DFT results

According to BLYP, PrAs (Fm-3m) has a volume of 29.7 Å³ per atom. Experiment gives PrAs (Fm-3m) a volume of 26.96 Å³/atom (diffraction).
At the rev-vdW-DF2 level, potassium lead chloride (P2$_{1}$/c) (remark: it relaxed far from the starting structure) shows an isotropic shear modulus of 12.2 GPa, an isotropic Young's modulus of 31.8 GPa, an isotropic Poisson's ratio of 0.300, an elastic constant C11 of 45.0 GPa, an elastic constant C12 of 21.3 GPa and an elastic constant C13 of 21.8 GPa. As measured, it has a shear modulus of 11.1 GPa (G55, approximate) and a Young's modulus of 29.9 GPa (E1, approximate).
According to MS2, 1T-titanium diselenide has a formation energy of -1.19 eV per atom.
At the r2SCAN+U level, dwornikite (NiSO$_{4}$·H$_{2}$O) shows a calculated least direct gap of 4.35 eV.